DD-r2SCANH run on Rb2AgInCl6 (Fm-3m), lattice parameters set to Rb2AgGaCl6 values finished: computed smallest valence-to-conduction band gap at the same k-point = 3.733 eV
optB88-vdW run on TiBr2 (R3m) finished: computed smallest valence-to-conduction band gap at the same k-point = 0.889 eV
HSE06+D3(BJ) run on 1T-HfSe2 (P-3m1) finished: computed smallest valence-to-conduction band gap at the same k-point = 2.253 eV; vs lab value: smallest direct gap = 2.02 eV (1T, reflectivity)
GW (G₀W₀@r2SCAN) run on anti-K2NiF4-type Ca4Sb2O, lattice parameters set to Ca4Bi2O values finished: computed smallest valence-to-conduction band gap at the same k-point = 2.560 eV
DD-RSH-CAM run on Ag3TaSSe3 (R3m), -2.25% biaxial strain parallel to (0001) finished: computed smallest valence-to-conduction band gap at the same k-point = 3.647 eV
B3LYP run on SnSi2 (I-4m2), (001) biaxial strain, ε_∥ = +2%, ε_⊥ = 0 finished: computed smallest valence-to-conduction band gap at the same k-point = 1.508 eV
WC run on GeBiF5 (C2/c) finished: computed smallest valence-to-conduction band gap at the same k-point = 2.743 eV
HSEsol run on Cd2Zn3O5 (R3m) finished: computed smallest valence-to-conduction band gap at the same k-point = 1.399 eV; vs lab value: Cd0.4Zn0.6O (alloy, wurtzite, P63mc): optical gap = 2.95 eV (direct, electrodeposited polycrystalline film, optical transmission)
hybrid DFT (HSE06) run on RbSrCaO6I (R3), at 5 GPa finished: computed smallest valence-to-conduction band gap at the same k-point = 5.413 eV
optB88-vdW run on HgSb2Se2Cl2 (C2/m), +2.4% biaxial strain parallel to (001) finished: computed smallest valence-to-conduction band gap at the same k-point = 0.283 eV
HISS run on Ba3SrMg2S6 (Cm) finished: computed smallest valence-to-conduction band gap at the same k-point = 3.699 eV
hybrid DFT (HSE06) run on Ba2Y2O5 (C2/m), uniaxially strained by -3% along [100] finished: computed smallest valence-to-conduction band gap at the same k-point = 4.395 eV
hybrid DFT (HSE06) run on Na2MgHfTe4 (P2/m) finished: computed smallest valence-to-conduction band gap at the same k-point = 0.930 eV
hybrid DFT (HSE06) run on Ti2SnS5Se (P3m1) finished: computed smallest valence-to-conduction band gap at the same k-point = 0.508 eV
SOGGA11-X run on AgIn3P2Se2 (P-4m2) finished: computed smallest valence-to-conduction band gap at the same k-point = 2.755 eV
CAM-B3LYP run on Ge2Si (P3m1) finished: computed smallest valence-to-conduction band gap at the same k-point = 3.854 eV
mTASK run on YAl3N4 (R3m) finished: computed smallest valence-to-conduction band gap at the same k-point = 4.376 eV
hybrid DFT (HSE06) run on BeCd2Se3 (P3m1) finished: computed smallest valence-to-conduction band gap at the same k-point = 1.878 eV
hybrid DFT (HSE06) run on LaScCu2O4 (P-3m1), lattice parameters set to YScCu2O4 values finished: computed smallest valence-to-conduction band gap at the same k-point = 3.487 eV
hybrid DFT (HSE06) run on Ba2GeSe4 (Ama2), -0.8% biaxial strain in the (001) plane finished: computed smallest valence-to-conduction band gap at the same k-point = 2.889 eV
DFT (LDA) run on Sn3SbO4F3 (R3) finished: computed smallest valence-to-conduction band gap at the same k-point = 2.826 eV
DFT (r2SCAN) run on In3P2As (P6_3mc) finished: computed smallest valence-to-conduction band gap at the same k-point = 0.674 eV
DFT-PBEsol run on stannite Ag2CdSnS4 (remark: doubtful: the gap is so narrow that the bands may be crossed or inverted) finished: computed smallest valence-to-conduction band gap at the same k-point = 0.109 eV
HISS run on Fr2KScI6 (Fm-3m), on the lattice of Fr2KYI6 finished: computed smallest valence-to-conduction band gap at the same k-point = 4.033 eV